At the PBEsol level, C54 TiSi2 (Fddd) (+1% uniaxial strain along [010]) shows a volume of 14.0 Å³/atom. Experimentally, unstrained TiSi2 (Fddd) has a volume of 14.14 Å³/atom (diffraction).